formula & symmetry & system & functional & remark & calculated E$_{g}$ (direct) [eV] & experiment \\
\hline
orthorhombic ordered In0.25Ga0.25Al0.5Sb & Pmm2, orthorhombic & at 3 GPa & HSE06@PBE & - & 1.480 & - \\
ordered Hf$_{0.5}$Zr$_{0.5}$O$_{2}$ & P$\bar{4}$m2, tetragonal & +4.5% shear strain between [001] and [110] & GW (G0W0@PBE) & - & 6.016 & - \\
NaH2P3O9 & P-1 & - & HSE06@PBE & - & 7.819 & - \\
Ge9Si & R3m & +2.25% shear strain between [1-100] and [0001] & GFN1-xTB (tight binding) & doubtful: the gap is so narrow that the bands may be crossed or inverted & 0.091 & - \\
Zn3S2Se & P3m1 & +1.5% biaxial strain in the (0001) plane & DFT (PBEsol) & - & 1.387 & - \\
InGaAlP$_{3}$ & P3m1, trigonal & - & DFT-LDA & - & 1.016 & - \\
SnPbGe$_{2}$Se$_{4}$ & Pm, monoclinic & +2.25% biaxial strain in the (001) plane & MS2 & - & 0.789 & - \\
CdI2 & P42/nmc & on the lattice of HgI2 & HSE06 hybrid DFT & - & 3.140 & CdI2 (P63mc): smallest direct gap 3.8 eV (at an unstated temperature, by optical reflectivity, on a single crystal) \\
GeBi2Te4 & - & sheet, +2% biaxial strain in its plane & HSE06@PBE & - & 1.469 & - \\
ordered Ga$_{0.75}$Al$_{0.25}$P & Cm, monoclinic & -1.5% biaxial strain in the (001) plane & LDA+SOC & - & 1.236 & - \\
ordered W$_{0.5}$Mo$_{0.5}$Se$_{2}$ & - & 2D sheet, +1% biaxial strain in its plane & GFN1-xTB (tight binding) & - & 1.516 & - \\
LiAsO$_{3}$ & R$\bar{3}$c, rhombohedral & - & GW (G0W0@PBE) & - & 4.476 & - \\
γ-Ge$_{3}$N$_{4}$ & - & - & PBE+D3(BJ) & - & 1.943 & - \\
B1 AlN & - & +2% uniaxial strain along [111], other dimensions held & GW (G0W0@PBE) & - & 6.611 & AlN (F-43m): smallest direct gap 5.93 eV (film, spectroscopic ellipsometry) \\
SnPtS$_{4}$ & P2/m, monoclinic & at 2 GPa & optB88-vdW & - & 0.697 & - \\
In$_{8}$Te$_{2}$Se$_{5}$S & - & 2D sheet, -1.5% uniaxial strain in its plane, at right angles to a shortest lattice vector & HSE06@PBE & - & 2.337 & - \\
CsYO$_{2}$ & P6$_{3}$/mmc, hexagonal & at 6 GPa & HSE06 hybrid DFT & - & 4.584 & - \\
La$_{2}$YAl$_{3}$O$_{9}$ & Cmmm, orthorhombic & at 3 GPa & DFT (PBE) & - & 3.457 & - \\
rutile GeO$_{2}$ & P4$_{2}$/mnm, tetragonal & +2.4% biaxial strain in the (001) plane, other dimensions held & GW (G0W0@PBE) & - & 3.009 & unstrained GeO2 (rutile, P42/mnm): band gap 4.68 eV \\
NaAlMo$_{2}$O$_{8}$ & P2, monoclinic & on the lattice of AgAlMo2O8 & HSE06@PBE & - & 4.181 & unstrained NaAlMo2O8 (monoclinic, C2/c): optical gap 4.5 eV (ceramic, diffuse reflectance) \\
Cs$_{2}$Sc$_{2}$SO$_{3}$ & R$\bar{3}$m, rhombohedral & - & DFT (PBE) & - & 2.999 & - \\
Cd2STe & P3m1 & +1% biaxial strain in the (0001) plane & B3LYP & - & 1.141 & - \\
Cu$_{2}$ScGaO$_{4}$ & P$\bar{3}$m1, trigonal & - & DFT (PBEsol) & - & 1.242 & - \\
Au$_{2}$SO$_{4}$ & - & 2D sheet & PBE+D3(BJ)-ATM & - & 2.085 & - \\
PbZn$_{5}$SeTe$_{5}$ & P3m1, trigonal & on the lattice of CdZn5SeTe5 & HSE06@PBE & - & 1.155 & - \\
Sc$_{2}$YAl$_{3}$O$_{9}$ & Cmmm, orthorhombic & - & AM05 & - & 2.034 & - \\
skutterudite IrSb$_{3}$ & - & - & PBE0@PBE & doubtful: the smearing may have much effect on the result & 1.131 & - \\
LiBS2 & P3m1 & -1% uniaxial strain along [0001] & r2SCAN meta-GGA & - & 1.536 & - \\
Li$_{3}$AlGa$_{2}$S$_{3}$Se$_{3}$ & Cm, monoclinic & on the lattice of In3AlGa2S3Se3 & DFT-LDA & - & 1.036 & - \\
Zn2SeTe & R3m & +3% uniaxial strain along [0001] & HSE06@PBE & - & 1.218 & unstrained ZnSe0.5Te0.5 (alloy, F-43m): band gap 2.12 eV \\
HfSi$_{3}$O$_{8}$ & R3m, rhombohedral & - & DFT (PBEsol) & - & 4.644 & - \\
ordered Mg$_{0.2}$Zn$_{0.8}$O & C2/m, monoclinic & -0.5% biaxial strain in the (001) plane & r2SCAN meta-GGA & - & 2.408 & Mg0.2Zn0.8O (alloy, Fm-3m): smallest direct gap 4.73 eV (film, abstract says band gap) \\